Computed values

TlSbF6 (thallium(I) hexafluoroantimonate) (C2/m), (100) surface, 15.3 Å film; HSE12s (remark: doubtful: it includes the strain energy of another functional's geometry); surface energy: 0.05 J/m2
ZnO2 (zinc dioxide) (Pa-3), In at the Zn position (In_Zn), 1 in 16; DD-r²SCANH; calculated widest gap near the Fermi level: 4.213 eV; calculated gap between filled and empty levels: 4.213 eV; net spin moment of the cell: 1 μB; largest spin moment on one atom: 0.456 μB; vs lab value: ZnO2 (Pa-3): band gap 4.6 eV (nanostructure, optical absorption)
Cl4O2PuRb2 (C2/m), N at the O position (N_O), 25% N; HSE06 (remark: doubtful); calculated widest gap near the Fermi level: 2.218 eV
In3Ir2Mg3Pd (P-62m); PBEsol (remark: without LO-TO splitting); top optical phonon: 268 cm-1
HfSn2S2Se4 (C2/m), sheet, 2 layers; r²SCAN+D3(BJ); electron affinity: 5.56 eV
Ga3MoZr4 (I4/mcm); PBEsol; elastic Debye temperature: 333.4 K
(110)-oriented NbPt2 surface (I4/mmm), 7.2 Å film; r²SCAN; work function: 4.77 eV
Ge2Ni2PdW (P4mm), neutral B interstitial (B_i), 24-atom cell, from the pure elements; PBEsol; defect formation energy: 0.82 eV
Ba3CaFe2O9 (P-3m1), neutral Ca-on-Ba antisite (Ca_Ba) (site 1 of 2), 30-atom cell; r²SCAN+rVV10; net spin moment of the cell: 0.000 μB; largest spin moment on one atom: 2.401 μB
Ba2Cr2Cu2S5Te (Pm); r²SCAN; density: 4.954 g/cm³; mean distance to the nearest neighbour: 2.522 Å; lattice constant a: 8.326 Å; lattice constant b: 3.882 Å; lattice constant c: 8.669 Å; β of the conventional cell: 108.3 °
Pt8Ti (I4/mmm); PBEsol+DMFT; largest lasting moment of a d shell in the paramagnet: 0.033 μB; largest instantaneous moment of a d shell: 1.542 μB
stannite Cu2HgSnSe4 (I-42m), Ge substituting for Sn, 1 in 4; r²SCAN; lattice constant a: 5.851 Å; lattice constant c: 11.37 Å; mean distance from the doped site to its 4 nearest neighbours: 2.429 Å; change in volume per atom: -1.481 %
Nb2PdS6 (C2/m); mTASK; density of states within about 0.4 eV of the Fermi level: 0.097 states/eV per atom
Ge2LaPd4 (P4_2/mnm); HSE06; calculated band gap: 0.00 eV
AgF6Rb2Sc (R-3); r²SCAN+rVV10; calculated widest gap near the Fermi level: 3.765 eV; calculated gap between filled and empty levels: 3.765 eV
Al3B2N5 (R3m), neutral N vacancy (site 2 of 5), 40-atom cell; r²SCAN; calculated widest gap near the Fermi level: 1.222 eV; calculated gap between filled and empty levels: 0.000 eV
Ti2GeN (P63/mmc); HSE06; density of states within about 0.4 eV of the Fermi level: 0.431 states/eV per atom
(100)-oriented AsPdY surface (Pnma), 3.5 Å film; TASK; electron affinity: 0.94 eV
Mg3PtPd2Ga3 (P-62m); TM (remark: doubtful); density of states within about 0.2 eV of the Fermi level: 0.293 states/eV per atom
Ru2Si (C2/m), (001) surface, 5.4 Å film; r²SCAN+rVV10; calculated band gap: 0.00 eV
Ir2Si (Pnma), Ge at the Si position (Ge_Si), 1 in 8; r²SCAN+SOC (remark: doubtful: it includes the strain energy of another functional's geometry); substitution energy: 1.25 eV
Al3As6BIn2 (Cm), neutral vacant In site (Va_In) (site 2 of 2), 36-atom cell, from the pure elements; PBEsol; defect formation energy: 2.48 eV
SbSc4Te3 (Cmmm); SevenNet-l3i5 (machine-learned potential); volume: 25.5 Å³/atom
TaPt14Cu (P4/mmm); r²SCAN; density of states within about 0.4 eV of the Fermi level: 1.005 states/eV per atom